Computed values

r²SCAN+D3 run on strontium magnesium tin selenide SrMgSnSe4 in No. 43 finished: mean atomic volume = 29 Å3/atom [expt.: volume 28.47 Å³/atom (293 K, diffraction)]